Computed values

crystal & space group & case & lab value & functional & remark & result \\
\hline
Ta₃MoS₇Se & R3m, rhombohedral & neutral selenium-on-tantalum antisite (SeTa) (site 3 of 3), 36-atom cell & - & HSE06+D3(BJ) & - & DOS within ~0.4 eV of E_F 0.291 states/eV per atom \\
Ca₂Pd₂Al₄SiGe & Amm2, orthorhombic & - & - & LAK & - & DOS within ~0.4 eV of E_F 0.226 states/eV per atom; mixing enthalpy with respect to I4mm CaPdAl₂Ge and I4mm CaPdAl₂Si 0.705 meV per atom \\
α-NiMoO₄ & - & - & ordered moment = 1.62 μB (for Ni, 1.5 K, neutron powder diffraction) & MS1 & - & largest atomic spin magnetic moment 1.668 Bohr magnetons \\
La₂ScGe₂ & P4/mbm, tetragonal & - & - & HSE & doubtful: it includes the strain energy of another functional's geometry & formation energy from the elements -0.91 eV atom⁻¹ \\